| Crystal | Space group | Case | Theory | Remark | Result | experimental value |
|---|---|---|---|---|---|---|
| Ru2Pt4CoCu | C222 | - | MACE-MPA-0 (machine-learned potential) | without LO-TO splitting | top zone-centre optical mode 208 cm⁻¹ | - |
| Fe3Mn2 | I4/mmm | - | MEAM (force field) | - | volume per atom 11.9 Å3/atom | - |
| TaNb2Mn3 | P4/mmm | - | MACE-MPA-0 (machine-learned potential) | - | volume per atom 14.4 Å3/atom | - |
| Ge4P5N3 | R3 | on the lattice of Sn4P5N3 | hybrid DFT (HSE06) | - | density of states within about 0.4 eV of the Fermi energy 0.198 states/eV per atom | - |
| TaMoW2 | Fm-3m | - | DFT-PBEsol | - | formation energy -0.08 eV/atom | - |
| La2RhPt3Sn4 | P-4m2 | - | v2-sregTM | - | computed energy gap 0.00 eV | - |
| C30H32N2O2 | P-1 | at 4 GPa | rVV10 | doubtful: the cell isn't fully relaxed | volume per atom 7.2 Å3/atom | C30H32N2O2 (P-1) at ambient pressure: volume = 9.14 Å³/atom (293 K, diffraction) |
| LaRu2GeSi | I4mm | - | SCAN | - | density of states within about 0.2 eV of the Fermi energy 0.414 states/eV per atom | - |
| CuInSbSe4 | Imma | on the lattice of CuInSbS4 | hybrid DFT (HSE06) | - | computed energy gap 0.00 eV | - |
| GdNdO2 | R-3m | - | SevenNet-0 (machine-learned potential) | - | lowest zone-center optical phonon frequency (negative if imaginary) 86.48 cm⁻¹ | - |
| orthorhombic CaZrO3 | Pnma | at 4 GPa | GW (G0W0@HSE06) | - | computed energy gap 6.37 eV | - |
| RuAl2 | Fddd | - | DFT (r2SCAN) | - | a 4.706 Å; length of lattice vector b 7.979 Å; c-axis length 8.783 Å; mass density 6.244 g/cm3; mean nearest-neighbour (NN) spacing 2.570 Å; shortest Ru–X distance (X any atom) 2.570 Å | a = 4.715 Å (on the paper's own axes), density = 6.206 g/cm³ (X-ray) |